First-principles data

Compound, Symmetry, System, experimental value, Functional, Remark, V/N [Å³/atom]
VCr2, I4/mmm, -, -, MACE-MPA-0 (machine-learned potential), -, 12.3
rhombohedral Lu2BiPO6, R3m, -, -, DFT-r2SCAN, doubtful: two programs disagree under PBEsol, 16.5
rhombohedral Y2Ga2AlN5, R-3m, -, -, DFT-HSE06, -, 11.1
orthorhombic Y2Ir2In, Immm, biaxially strained by -1.5% in the (100) plane, -, PET-OMAD-S (machine-learned potential), -, 20.6
triclinic BaCu2TiS3Se, P1, -, -, PET-MAD-S 1.6 (machine-learned potential), -, 23.4
tetragonal AgTl3P2Se2, P-4m2, -, -, vdW-DF3-opt1, -, 28.3
BaCuInSi2, I-4m2, -, -, vdW-DF3-opt1, -, 21.3
Tl4O4ClFI2, Fmm2, -, -, DFT (LDA), -, 21.8
orthorhombic B3P2Sb, Imm2, pressurized to 6 GPa, -, MS-B86bl, -, 13.1
InSb2GaAlAs5, Cm, -, -, DFT-PBEsol, -, 26.6
ZrGa2, P6/mmm, -, ZrGa2 (Cmmm): volume = 17.69 Å³/atom (diffraction), CHGNet 0.3.0 (machine-learned potential), doubtful: it relaxed to a cell whose proportions differ from the given one's by over 8%, 18.1
Rb2ZnCl2Br2, I4/mmm, -, -, MACE-MPA-0 (machine-learned potential), -, 31.9
orthorhombic SrLiIn4Pd2, Immm, -, -, DFT-r2SCAN, -, 22.3
tetragonal Ta8AlGaGe2, P422, biaxially strained by -1.2% in the (001) plane, -, r²SCAN+SOC, -, 16.5
orthorhombic K2Li4BiSb, Pmm2, -, -, PBEsol+D3(BJ), doubtful: it relaxed to a cell whose proportions differ from the given one's by over 8%, 24.9
K2AgIrCl6, P-3m1, +0.5% uniaxial strain along [1-100], -, MACE-MPA-0 (machine-learned potential), -, 29.2
famatinite (Cu3SbS4), -, -, volume = 19.49 Å³/atom (diffraction), DFT-PBEsol, -, 19.0
tetragonal La2Ru2GeSi, P4mm, -, -, DFT-PBEsol, -, 21.1
CsRbTe, F-43m, -, -, DFT-r2SCAN, -, 56.5
MgCd3S3Se, P3m1, at 2 GPa, -, HSE03, -, 24.9
MoWAl, Fmm2, -, -, DFT-HSE06, -, 15.4
hexagonal AuLiIn2O4, P-6m2, pressurized to 4 GPa, -, DFT-HSE06, -, 13.6
monoclinic SnPtS2Se2, C2/m, -0.8% uniaxial deformation along [001], -, rVV10, -, 23.8
orthorhombic molybdenum monocarbide, Cmcm, pressurized to 4 GPa, -, PET-OMAD-S (machine-learned potential), -, 10.8
tetragonal Sn2C, I-4m2, -, -, HISS, -, 21.4
orthorhombic MgPtZn, Amm2, -, -, PET-MAD-S 1.6 (machine-learned potential), -, 15.2
Mg2CdZnTe4, P-4m2, +3% biaxial strain in the (110) plane, -, PET-OMAD-S (machine-learned potential), -, 32.7
tetragonal LaYAuZn, P4mm, -, -, DFT-PBEsol, -, 23.7
tetragonal Ca6AgAuSn4, I4/mmm, -, -, DFT-r2SCAN, -, 26.6
Ta3W, Cmcm, -, -, DFT-HSE06, -, 17.4
orthorhombic Zr2Al3Ge, Pmm2, -, -, N12, -, 17.9
orthorhombic Sc4AsSe3, Cmmm, biaxially strained by +3% in the (001) plane, -, PET-OMat-S (machine-learned potential), -, 21.5